Within r2SCAN, Sc3InO6 (scandium indium oxide) (Ibca, orthorhombic) is found to have a calculated band gap E_g of 4.0 eV. Heusler SnTiRu2 (Fm-3m, cubic) was studied in G0W0 with spin-orbit coupling, where its calculated band gap E_g equals 0.1 eV. Within HSE06, PbSiF6 (P4_2/mcm, tetragonal) is found to have a calculated band gap E_g of 7.2 eV. Zn2ThAcSiAsO2 (P4mm, tetragonal) was studied in HSE06 (remark: without spin-orbit coupling), where its calculated band gap E_g equals 0.1 eV. Within r2SCANh, CsCdAuTe2 (cesium cadmium gold telluride) (Cccm, orthorhombic) is found to have a calculated band gap E_g of 2.7 eV. BaN3F (P6_3/mmc, hexagonal) was studied in HSE06, where its calculated band gap E_g equals 5.0 eV. HoCoSi (holmium cobalt silicide) (Pnma, orthorhombic) was studied in r2SCAN (remark: 4f levels left out), where its calculated band gap E_g equals 0.0 eV. Lu2SnO (lutetium tin oxide) (P4/nmm, tetragonal) was studied in r2SCAN+rVV10, where its calculated band gap E_g equals 0.0 eV. Within HSE06, Gd3Y13O24 (gadolinium yttrium oxide) (P1, triclinic) is found to have a calculated band gap E_g of 5.5 eV. LaAgO2 (lanthanum silver oxide) (R-3m, rhombohedral) was studied in r2SCANh, where its calculated band gap E_g equals 2.8 eV. MgAg2SiTe4 (Pmn2_1, orthorhombic) was studied in HSE06, where its calculated band gap E_g equals 1.5 eV. luzonite-type In0.25Ga0.75N was studied in an optimally tuned hybrid with spin-orbit coupling, where its calculated band gap E_g equals 2.2 eV. In the lab, In0.25Ga0.75N (alloy, wurtzite, P63mc) shows a band gap of 2.71 eV (film, spectroscopic ellipsometry). YAlTeO6 (P312) was studied in HSE06, where its calculated band gap E_g equals 5.7 eV. Li3Pd2H7 (I4/mmm) was studied in r2SCAN, where its calculated band gap E_g equals 0.0 eV. Within r2SCAN, YbS2 (ytterbium sulfide) (Pa-3, cubic) is found to have a calculated band gap E_g of 0.5 eV. Ga2Mn6VNa3As8 (P-3m1, trigonal) was studied in r2SCAN, where its calculated band gap E_g equals 0.0 eV. Within HSE06, PbAl2Te4 (I422) is found to have a calculated band gap E_g of 1.4 eV. ordered In0.5Al0.5Te (R3m, rhombohedral) was studied in HSE06, where its calculated band gap E_g equals 1.3 eV. CuGeO3 (Pmma) was studied in HSE06, where its calculated band gap E_g equals 4.2 eV. Experimentally, it has an optical gap of 3.5 eV (roughly, at an unstated temperature, from the absorption edge). Ti5Hf6CoYCa3O28 (P1, triclinic) was studied in HSE06, where its calculated band gap E_g equals 4.0 eV. Within r2SCAN, Hf4C3 (hafnium carbide) (C2/m, monoclinic) is found to have a calculated band gap E_g of 0.0 eV. Within HSE06, BaSrAuP (F-43m) is found to have a calculated band gap E_g of 1.0 eV. Within r2SCAN, Ti4CsGe2Si2Te4 (Cmmm, orthorhombic) is found to have a calculated band gap E_g of 0.0 eV. Within PBE0, NbKB2O6 (Pmn2_1, orthorhombic) is found to have a calculated band gap E_g of 5.8 eV.